DFT results

At the OFR2 level, the neutral Vac_As defect in In4N2AsSb [Pmm2] (cell size N_atoms = 32) shows a N(E) within ~0.4 eV of E_F of 0.183 states/eV per atom.
According to HSE06, the (0001) surface of Rh2Pt [P-3m1] (6.6 Å film) (remark: doubtful: it includes the strain energy of another functional's geometry) has a γ_surf of 2.6 J m-2.
According to HSE06, A15 Mo3Pt [Pm-3n] has a mean atomic volume of 15 Å³/atom. As measured, Mo3Pt (Pm-3n) has a volume of 15.50 Å³/atom (diffraction).
At the LDA level, the (110) surface of CaAuAgIn [F-43m] (7.3 Å film) (remark: doubtful) shows a N(E) within ~0.2 eV of E_F of 0.350 states/eV per atom.
At the r²SCAN level, Sr2Cu4GeAs3 [P-4m2] shows a unit-cell edge length a of 4.247 Å and a c lattice constant of 10.25 Å.
At the mBEEF level, Al2Sc(11-20) [P6/mmm] (11.1 Å slab) (remark: doubtful: it includes the strain energy of another functional's geometry) shows a γ_surf of 1.3 J m-2.
According to LDA, GaCoGe(100) [P4/nmm] (7.8 Å slab) (remark: doubtful: it includes the strain energy of another functional's geometry) has a γ_surf of 1.5 J m-2.
According to EAM (force field), the (101) surface of AuCu8 [I4/mmm] (9.9 Å film) has a γ_surf of 1.5 J m-2.
At the PBEsol level, Al3Ni2CoZr3(10-10) [P-62m] (11.7 Å slab) shows a γ_surf of 2.3 J m-2.
At the r²SCAN level, GaMg3(11-20) [P-6m2] (6.4 Å slab) shows an average nearest-neighbor distance ⟨d_NN⟩ of 2.858 Å, a vertical distance between the film's topmost and bottommost nuclei of 4.678 Å and a separation of the closest pair of atoms of 2.739 Å.
According to SevenNet-l3i5 (machine-learned potential), CsCl-type InPd has a modulus of rigidity (Hill average) of 7.34 GPa, an E_VRH of 21.55 GPa, an elastic constant C11 of 115.2 GPa, an elastic constant C12 of 114.8 GPa, an elastic constant C44 of 23.57 GPa and a Hill-averaged Poisson ratio of 0.469.
According to N12, ordered Hg0.75Zn0.25Te [R3m] (remark: doubtful: it includes the strain energy of another functional's geometry) has a heat of formation of -0.2 eV/atom.
At the HSE06 level, W substituting for Mo (site 2 of 2) in β-MgMoO4 [C2/m] (1 in 4) (remark: doubtful) shows a substitution energy E_sub of -0.7 eV.
According to MACE-MPA-0 (machine-learned potential), the Ir_Ti defect in tetragonal TiSrO3 (substitution level 1/8) has a substitution energy E_sub of 7.7 eV.
According to r²SCAN, Al2AuZr2(100) [P4/mbm] (13.1 Å slab) has a vacuum work function of 3.8 eV.
At the HISS level, In2Pt4LaCa(11-20) [P-6m2] (11.5 Å slab) shows a N(E) within ~0.2 eV of E_F of 0.349 states/eV per atom.